Computed values

* TiZrGe (P-62m, #189), at a pressure of 15 GPa: DFT-r2SCAN cell volume per atom 17 Å³/atom
* BeCuSe2 (I-42d, #122): PET-OMat-S (machine-learned potential) cell volume per atom 19 Å³/atom
* Sn6Pb2Se7S (Cm, #8), biaxial ε∥ = -1%, (010) plane: r²SCAN+rVV10 cell volume per atom 27 Å³/atom
* ZrO2 (P42/nmc): SevenNet-0 (machine-learned potential) cell volume per atom 12 Å³/atom [expt.: volume 11.16 Å³/atom (diffraction)]